DFT results

| Crystal | Symmetry | Case | Functional | Computed lowest direct band-gap energy E_dir [eV] | experiment |
|---|---|---|---|---|---|
| trigonal ordered ZnSe0.5Te0.5 | P3m1, No. 156 | under biaxial strain of -0.5% in the (11-20) plane | PBE+D3 | 0.556 | unstrained ZnSe0.5Te0.5 (alloy, F-43m): band gap = 2.3 eV |
| rutile-type ZrO2 | - | +1% biaxial strain parallel to (001), zero out-of-plane strain | r2SCAN | 4.155 | unstrained ZrO2 (monoclinic, P21/c): smallest direct gap = 5.3 eV (electron energy loss spectroscopy) |
| rhombohedral ordered In1.5Al0.5O3 | R3, No. 146 | under biaxial strain of +1% in the (11-20) plane | revTPSS | 1.816 | - |
| trigonal YScInN3 | P3m1, No. 156 | - | B3LYP | 3.629 | - |